Formula; Space group; experiment; Theory; Refractive index anisotropy (Δn); RI
La3Ga5SiO14; P3; "La3Ga5SiO14 (P321): size of the birefringence 0.0112 (at 589.3 nm, optically positive, prism goniometry); La3Ga5SiO14 (langasite, P321): refractive index 1.909 (single crystal, at 589 nm, least principal value)"; r2SCANh, of the electrons alone, at long wavelengths; 0.008; 1.888
Ca1 Hg1 P4 Si2; I4̄, No. 82; -; r2SCANh, of the electrons alone, at long wavelengths; 0.289; 3.169
Cd3 Mg1 S4; P4̄3m, No. 215; -; r2SCAN, of the electrons alone, at long wavelengths; 0.000; 2.223
brownmillerite Sr₂In₂O₅; -; -; r2SCAN, of the electrons alone, at long wavelengths; 0.039; 1.965
Ge1 Hg1 K2 Se4; I4̄2m, No. 121; -; HSEsol, of the electrons alone, at long wavelengths; 0.434; 2.344
Ag1 Ga1 O4 Si1; R3c, No. 161; -; r2SCAN, of the electrons alone, at long wavelengths; 0.046; 1.549
Al1 Cu1 Te4 Zn2; I4̄2m, No. 121; -; r2SCAN, of the electrons alone, at long wavelengths; 0.006; 2.868
In2 Mn1 Ni1 O6; P2₁/c, No. 14; -; PBEsol+U, on the structure from r2SCAN+U, of the electrons alone, at long wavelengths; 0.065; 2.652
Ga3SiCN3; Pmn21; -; r2SCAN, of the electrons alone, at long wavelengths; 0.041; 2.376
Cs1 F6 La1 Pb1; I4mm, No. 107; -; PBE0, of the electrons alone, at long wavelengths; 0.034; 1.567
O2 Pr2 Te1; I4/mmm, No. 139; -; HSE06, of the electrons alone, at long wavelengths; 0.239; 2.455
BaSr4O5; R-3m; -; r2SCANh, of the electrons alone, at long wavelengths; 0.000; 1.863
Bi1 O3 Y1; R3c, No. 161; -; r2SCANh, of the electrons alone, at long wavelengths; 0.030; 2.128
Fe4 Mn1 O8 Zn1; F4̄3m, No. 216; -; HSE06, on the structure from r2SCAN+U, of the electrons alone, at long wavelengths; 0.000; 2.245
As2 Cs2 Sn1; Ibam, No. 72; -; r2SCANh, of the electrons alone, at long wavelengths; 0.537; 2.344
Se1 Si1; Cmc2₁, No. 36; -; r2SCAN, of the electrons alone, at long wavelengths; 0.602; 2.756